- K2VTe3O12 (R-3m, no. 166): r2SCAN+rVV10 (remark: the magnetic order is undecided) maximum atomic magnetic moment μ_max 0.74 μB, magnetisation μ_0M 0.05 T, energy of the lowest non-ferromagnetic order relative to the ferromagnetic state -2 meV per magnetic atom
- Hf8CdAl2PbN5 (P3m1, no. 156): DFT (PBEsol) shear modulus G 82 GPa, Young's modulus E 207 GPa
- AgC2O2(100) slab (P2_1/c, no. 14): r2SCAN+rVV10 ionization energy 5.64 eV
- Ca2Ru2O7 (Fd-3m, no. 227): hybrid DFT (HSE06) calculated minimum direct band gap 0.84 eV
- tetragonal sodium tetrathioantimonate: hybrid DFT (HSE06) calculated band gap 3.12 eV
- Sr4Ga2HfWO12 (P4/m, no. 83): hybrid DFT (HSE06) calculated E_g (with SOC) 3.92 eV
- CaGaAlO4(110) slab (Imma, no. 74): DFT (r2SCAN) specific surface energy 0.78 J/m²
- Cs3Ca2Br2Cl5 (I4/mmm, no. 139): r2SCAN+rVV10 average volume per atom 34.1 Å^3/atom
- (NH4)2Cd(NH3)2(C2O4)Cl2 (P-1, no. 2): r2SCAN+rVV10 shear modulus G 8 GPa, Young's modulus E 22 GPa
- Sr4Nd4Ga3AlO16 (C2): rev-vdW-DF2 average volume per atom 13.1 Å^3/atom
- LiLa2CuO2Se2 (P4/nmm), (118) surface: DFT (r2SCAN) specific surface energy 0.81 J/m²
- KSc30Se45 (C2/m, no. 12): DFT (r2SCAN) area fraction of the dominant facet family in the Wulff shape 84 %, flatness of the Wulff construction 10.56, elongation of the crystal's equilibrium form 1.07
- La2BiInO7 (P4_122, no. 91): HSEsol calculated band gap 2.12 eV
- Nd2YTaN4 (C2/c): DFT (r2SCAN) shear modulus G 117 GPa, Young's modulus E 288 GPa
- HfO2 (hafnium(IV) oxide) (C2/m, no. 12): hybrid DFT (HSE06) calculated minimum direct band gap 6.90 eV [expt.: HfO2 (monoclinic, P21/c): smallest direct gap 5.61 eV (powder, 300 K, diffuse reflectance)]
- AgHgVO4 (P2_1/c, no. 14): hybrid DFT (HSE06) calculated minimum direct band gap 2.61 eV